DFT results

At the PBEsol level, RhAg$_3$ in P6$_3$/mmc shows a phonon-limited basal-plane resistivity at 300 K of 11.88 micro-ohm cm, a phonon-limited resistivity along the c axis at 300 K of 26.68 micro-ohm cm, an electron-phonon coupling strength λ of 0.168 and an electron mean free path (EMFP) at 300 K of 14.92 nm.
According to r2SCAN+D3(BJ)-ATM+SOC, SnCu$_3$Sr$_2$ in R$\bar{3}$m has an E$_{form}$ of -0.11 eV per atom.
At the HSE06 level, Ca4BiSe2I in I4/mmm (remark: doubtful) shows a hole effective mass (harmonic mean over directions) of 0.445 m_0.
At the PBEsol level, Cd$_2$PbSe$_3$ in Imm2 (remark: doubtful: two programs disagree under PBEsol) shows a hole effective mass (harmonic mean over directions) of 0.544 m_0.
At the HLE17 level, Fe3Co4Ge in P4/mmm (at 2 GPa) shows a total magnetic moment per atom of 1.91 μB/atom.
According to r2SCAN+D3(BJ)-ATM, double perovskite NbAlSr$_2$O$_6$ (+0.8% axial strain in the [110] direction) (remark: without LO-TO splitting) has a highest optical phonon frequency at Γ of 851 cm^-1.
According to PET-MAD-S 1.6 (machine-learned potential), Rb2SbF5 in Cmcm has an E$_{form}$ of -2.85 eV per atom.
At the MACE-MPA-0+D3(BJ) (machine-learned potential) level, ZnSn$_3$O$_4$ in Amm2 shows a VRH shear modulus G of 16.13 GPa, a Hill Young's modulus E$_H$ of 42.55 GPa and an isotropic Poisson ratio (VRH) of 0.319.
According to r²SCAN, RuZrHfN$_3$ in P3m1 has a ρ × λ parallel to the c axis of 10.76 10⁻¹⁶ Ω m².
At the HSE06 level, orthorhombic ScGdO$_3$ (-2% axial strain in the [001] direction) (remark: without LO-TO splitting) shows a highest optical phonon frequency at Γ of 676 cm^-1. Measurements on unstrained ScGdO3 (Pnma) find a highest zone-centre phonon of 669 cm⁻¹ (single crystal, polarized Raman scattering at room temperature).
According to PBEsol, HfZr2PbO8 in I-42m has a VRH shear modulus G of 50.80 GPa, a Hill Young's modulus E$_H$ of 139.6 GPa, a second-order elastic constant C$_{11}$ of 411.1 GPa, a second-order elastic constant C$_{12}$ of 130.8 GPa, a second-order elastic constant C$_{13}$ of 84.92 GPa and a second-order elastic constant C$_{33}$ of 275.5 GPa.
At the PBEsol level, ZnMg$_2$O$_3$ in P4/nmm (+1.5% axial strain in the [100] direction) shows a volume of 9.6 Å^3/atom.